[r2SCAN] RbCrVCl6 (space group P312): highest spin moment of any atom = 2.967 μ_B
[HLE17] Cs2NpBr6 (space group Fm-3m) (remark: doubtful: the cells may be in different spin or electronic states, so their differences needn't come from the stated change): highest spin moment of any atom = 3.659 μ_B
[optPBE-vdW] plutonium oxybromide (space group P4/nmm): highest spin moment of any atom = 4.995 μ_B
[r2SCAN+rVV10] MnZn2WO6 (space group R3) (remark: not the ground state): highest spin moment of any atom = 4.290 μ_B
[r2SCAN] MnPtSe2S2 (space group P2/m) (remark: not the ground state): highest spin moment of any atom = 3.287 μ_B
[PBEsol] CsCr5Se8 (space group C2/m) (remark: doubtful: it relaxed to a cell whose proportions differ from the given one's by over 8%): highest spin moment of any atom = 2.959 μ_B
[EV93] TlCrOsO6 (space group P312), (11-20) surface, 7.6 Å film: highest spin moment of any atom = 1.470 μ_B
[r2SCAN] Ba12Sr3P2Te13 (space group Fmm2), near configuration (remark: doubtful: two programs disagree under PBEsol): highest spin moment of any atom = 0.742 μ_B
[r2SCAN-L] K2SrBe2F8 (space group R-3m), Ga substituting for Be, 1 in 8 (remark: doubtful: differences from other cells or methods may come from unequal k-meshes, smearings or other settings): highest spin moment of any atom = 0.379 μ_B
[HISS] Pt4Ni (space group I4/m), neutral Va_Ni, 30-atom host supercell: highest spin moment of any atom = 1.497 μ_B
[PBEsol] Fe4PtNi (space group Pmmm), (110) surface plane, d_slab = 8.3 Å: highest spin moment of any atom = 2.916 μ_B
[r2SCAN+D3(BJ)] DySBr (space group Pmmn): highest spin moment of any atom = 4.933 μ_B
[r2SCAN] InGa3Al4P8 (space group R3m), neutral Va_P (site 8 of 8), 48-atom host supercell: highest spin moment of any atom = 0.123 μ_B
[HSE06] fergusonite LaNbO4 (space group C2/c), Ir substituting for Nb, 1 in 4 (remark: doubtful: the result may have an error that comes from the set-up or the analysis): highest spin moment of any atom = 0.973 μ_B
[HISS] Co2NiB (space group I-4), (110) surface plane, d_slab = 11.8 Å: highest spin moment of any atom = 2.137 μ_B
[SOGGA11] Cu2FeSiS4 (space group Pmn21): highest spin moment of any atom = 3.167 μ_B [measured: ordered moment 2.9 μB (for Fe, 2 K, neutron powder diffraction)]